LaTa2NbN6 (Pnma, no. 62) / HSE / volume per atom: 13.2 A^3/atom
CoHf2O5 (Cmc21) / r²SCAN+U / volume per atom: 11.1 A^3/atom
CrGe2P6 (P-1, no. 2), ISPIN = 1 / r²SCAN+rVV10 / volume per atom: 16.4 A^3/atom
MgCoSb2 (P3, no. 143) / r²SCAN+rVV10 / volume per atom: 22.4 A^3/atom
Ni3InP5 (Pmn21, no. 31) / r²SCAN+rVV10 / volume per atom: 14.6 A^3/atom
Mn2Ir3B2 (Cmmm, no. 65) / r²SCAN / volume per atom: 12.1 A^3/atom
BaTi2PdAs4 (Pbcm, no. 57) / r²SCAN / volume per atom: 21.0 A^3/atom
NbNi3Se5 (P21/m), no spin / r²SCAN+rVV10 / volume per atom: 17.3 A^3/atom
In5BiSb3As (R3m) / r²SCAN+rVV10 / volume per atom: 33.9 A^3/atom
Cu2PdGeO5 (P-1, no. 2) / r²SCAN+U / volume per atom: 10.6 A^3/atom
CaFe3O4 (I-42m) / r²SCAN / volume per atom: 11.8 A^3/atom
Ga2TeF4 (P21, no. 4) / r²SCAN+rVV10 / volume per atom: 16.4 A^3/atom
Al6TaV3O16 (P1, no. 1) / HSE / volume per atom: 10.8 A^3/atom
LiMgNi2Ti8N12 (C2/m) / r²SCAN / volume per atom: 10.2 A^3/atom
BaTe2O7 (C2/c, no. 15) / r²SCAN / volume per atom: 13.2 A^3/atom
Au2(O2)F6 (P-1, no. 2) / r²SCAN+rVV10 / volume per atom: 14.2 A^3/atom
Zn2ZrO4 (Pbca, no. 61) / r²SCAN / volume per atom: 12.2 A^3/atom
SbBr (P21/m, no. 11) / r²SCAN+rVV10 / volume per atom: 33.1 A^3/atom
Ni3Sc2O6 (C2/m, no. 12) / r²SCAN+U / volume per atom: 10.6 A^3/atom
CoNbF6 (C2/c) / r²SCAN+U / volume per atom: 13.2 A^3/atom
In2RuO6 (P212121, no. 19) / HSE / volume per atom: 12.2 A^3/atom
TlAgSe (P21/m, no. 11) / r²SCAN / volume per atom: 25.9 A^3/atom; vs experiment: TlAgSe (Pnma): volume = 25.11 Å³/atom (diffraction)
Li8TiP4 (P42mc, no. 105) / r²SCAN / volume per atom: 15.7 A^3/atom
Ti2SnO6 (Pca21, no. 29) / r²SCAN+rVV10 / volume per atom: 10.7 A^3/atom
LiMnPt2 (P4/mmm, no. 123) / r²SCAN / volume per atom: 14.0 A^3/atom
NbAs2 (C2/m) / r²SCAN / volume per atom: 18.2 A^3/atom; vs experiment: volume = 18.01 Å³/atom (295 K, diffraction)
Al2Ti3O5 (C2/m, no. 12) / r²SCAN+U / volume per atom: 10.6 A^3/atom
MgHfMn2 (P4/mmm) / r²SCAN / volume per atom: 18.1 A^3/atom
Sr2HgSn (Fm-3m, no. 225) / r²SCAN+rVV10 / volume per atom: 32.0 A^3/atom
BaZrWN4 (I-4) / r²SCAN / volume per atom: 20.9 A^3/atom
MgIn2Ga (P63/mmc, no. 194) / r²SCAN / volume per atom: 24.1 A^3/atom
TiNb2As5 (C2/m), no spin / r²SCAN+rVV10 / volume per atom: 18.4 A^3/atom